DFT results

Task: estimate the PBEsol result for the O_i^{0} defect in α-PbO2-type germania (calculated in a cell of 24 atoms).
Answer: calculated widest gap in the density of states around E_F 1.472 eV and calculated HOMO-LUMO energy gap ΔE_HL 1.472 eV
Experiment gives undoped GeO2 (rutile, P42/mnm) a band gap of 4.68 eV (10 K, optical absorption).

Task: estimate the r2SCAN+D3(BJ)-ATM result for the (100) surface of KNa2AsO4 (space group I-42m) (14.3 Å film).
Answer: ionization energy 6.5 eV

Task: estimate the rVV10 result for the P_Se defect (site 1 of 6) in PdTaNbSe6 (space group Cm, no. 8) (1 out of 30).
Answer: electronic density of states near the Fermi level (within about 0.4 eV) 0.255 states/eV per atom

Q: What does PBE give for the Ag2Cu3Cl4Br (11-20) surface (space group R3m, no. 160) (7.9 Å thick film)?
A: The E_surf is 0.0 J/m^2.